Computed values

At the PBEsol level, LiMg2Mn3O8 (space group R3m, no. 160) shows a cell volume per atom of 9.8 Å³ per atom. According to optB88-vdW, TaVW2 (space group Pmmm) has a cell volume per atom of 15.9 Å³ per atom. According to PET-OMAD-S (machine-learned potential), AlGaN3Y (space group C2/m, no. 12) has a cell volume per atom of 11.0 Å³ per atom. At the PET-MAD-S 1.6 (machine-learned potential) level, Cl2Cs2F4Si (space group I4/mmm, no. 139) (+0.5% equibiaxial strain in (110)) shows a cell volume per atom of 22.9 Å³ per atom. At the MACE-MPA-0 (machine-learned potential) level, ordered Hf0.5Ti0.5O2 (space group I-4m2, no. 119) (+1.6% equibiaxial strain in (001)) shows a cell volume per atom of 13.2 Å³ per atom. At the PBEsol level, GeNiPdSi (space group P4mm, no. 99) shows a cell volume per atom of 13.4 Å³ per atom. According to MACE-MPA-0+D3(BJ) (machine-learned potential), Mg2O6SnZr (space group I4/m, no. 87) has a cell volume per atom of 12.4 Å³ per atom. According to PET-OMat-S (machine-learned potential), Bi4CaMgMn2 (space group Pmm2, no. 25) (at p = 4 GPa) has a cell volume per atom of 24.1 Å³ per atom. At the AM05 level, wurtzite copper(I) iodide (uniaxial strain ∥ [0001]: +3%) shows a cell volume per atom of 26.7 Å³ per atom. Measurements on unstrained CuI (P63mc) find a volume of 28.51 Å³/atom (diffraction). According to SevenNet-0 (machine-learned potential), GaO3Sc (space group Pm-3m, no. 221) has a cell volume per atom of 13.6 Å³ per atom. At the Tersoff (force field) level, ordered Ge0.7Si0.3 (space group R3m, no. 160) (+0.5% equibiaxial strain in (11-20)) shows a cell volume per atom of 22.0 Å³ per atom. According to PBEsol+D3(BJ), zinc-blende Si0.5Ge0.5 (at p = 6 GPa) has a cell volume per atom of 19.5 Å³ per atom. At the CHGNet 0.3.0+D3(BJ) (machine-learned potential) level, 2H epsilon-gallium selenide shows a cell volume per atom of 23.8 Å³ per atom. In experiments on it, the volume is 24.14 Å³/atom (diffraction). According to r²SCAN, zirconium dialuminide (ZrAl2) (space group Fd-3m, no. 227) has a cell volume per atom of 17.6 Å³ per atom. At the EAM (force field) level, AlNi2 (space group P-3m1, no. 164) shows a cell volume per atom of 12.6 Å³ per atom. At the LDA level, Ag7Cd (space group Cmmm, no. 65) (+2% equibiaxial strain in (010)) shows a cell volume per atom of 16.6 Å³ per atom. According to PET-OMat-S (machine-learned potential), tantalum pentoxide (Ta2O5) (space group Pmmn, no. 59) (uniaxial strain ∥ [001]: -0.75%) has a cell volume per atom of 14.1 Å³ per atom. When unstrained Ta2O5 (Pmmm) is measured, the volume is 12.73 Å³/atom (diffraction). According to PET-OMat-S (machine-learned potential), Pd5Mg3 (space group Pbam) has a cell volume per atom of 15.8 Å³ per atom. According to PET-MAD-S 1.6 (machine-learned potential), Chevrel-phase LiMo6Se8 (space group R-3) (-4.5% biaxial strain in the (0001) plane) has a cell volume per atom of 19.8 Å³ per atom. According to LDA, GeS (space group R3m) has a cell volume per atom of 18.9 Å³ per atom. In experiments on GeS (Pnma), the volume is 20.48 Å³/atom (diffraction). At the GFN1-xTB (tight binding) level, C6Si5Ta (space group P3m1, no. 156) shows a cell volume per atom of 11.7 Å³ per atom. At the PW91 level, CdPbTe2 (space group R3m) shows a cell volume per atom of 42.2 Å³ per atom. At the PBEsol level, AlC2GaSc6 (space group P4/mmm, no. 123) shows a cell volume per atom of 17.6 Å³ per atom. According to PBE+D3, Te (space group P4/mmm) has a cell volume per atom of 32.1 Å³ per atom. As measured, Te (P3121) has a volume of 34.00 Å³/atom (diffraction). At the PBEsol level, C2SiW (space group P3m1, no. 156) shows a cell volume per atom of 11.5 Å³ per atom. At the SevenNet-0+D3(BJ) (machine-learned potential) level, LaNaO6Zr2 (space group Imm2, no. 44) shows a cell volume per atom of 13.7 Å³ per atom. According to SevenNet-0 (machine-learned potential), CN2SeSr6 (space group P4/mmm, no. 123) has a cell volume per atom of 26.0 Å³ per atom. At the r²SCAN level, LiS2Sc (space group R-3m, no. 166) (-1% equibiaxial strain in (0001)) shows a cell volume per atom of 17.7 Å³ per atom. At the PET-OMAD-S+D3(BJ) (machine-learned potential) level, GeI6Rb2Sn (space group P4/mmm, no. 123) shows a cell volume per atom of 40.2 Å³ per atom. According to PET-MAD-S 1.6+D3(BJ) (machine-learned potential), B7InN8 (space group Cmm2, no. 35) has a cell volume per atom of 9.7 Å³ per atom. At the rVV10 level, hexagonal GST-147 (space group P-3m1, no. 164) (-1% equibiaxial strain in (0001)) shows a cell volume per atom of 32.8 Å³ per atom. According to MEAM (force field), fcc lead has a cell volume per atom of 30.3 Å³ per atom. In experiments on it, the volume is 30.32 Å³/atom (diffraction).